[PBEsol] PdPtZn2 (#123): V/N = 13.8 Å3/atom
[r2SCAN+rVV10] chalcopyrite copper gallium sulfide (#122): V/N = 18.4 Å3/atom; vs lab value: volume = 18.75 Å³/atom (diffraction)
[PBEsol] KNaMgTiO4 (#82): V/N = 14.5 Å3/atom
[r2SCAN+rVV10] Cs2NaRhF6 (#186): V/N = 16.9 Å3/atom